DFT results

Q: What does r2SCAN give for TaCo2Ga (Fm-3m) (under biaxial strain of -1.2% in the (001) plane) (remark: without LO-TO splitting)?
A: The top zone-centre optical mode is 242 cm⁻¹.

Task: estimate the HSE06+D3(BJ) result for TaZrS3Te (P3m1) (remark: without LO-TO splitting).
Answer: top zone-centre optical mode 385 cm⁻¹

Task: estimate the r2SCAN result for delafossite CuInO2 ([11-20]–[1-100] shear strain: +1.2%) (remark: without LO-TO splitting).
Answer: top zone-centre optical mode 671 cm⁻¹
In experiments on unstrained CuInO2 (3-layer polytype, R-3m), the highest zone-centre phonon is 678 cm⁻¹ (powder, Raman).

Task: estimate the PBEsol result for MoTa2NbC4 (Pmmm) (remark: without LO-TO splitting).
Answer: top zone-centre optical mode 697 cm⁻¹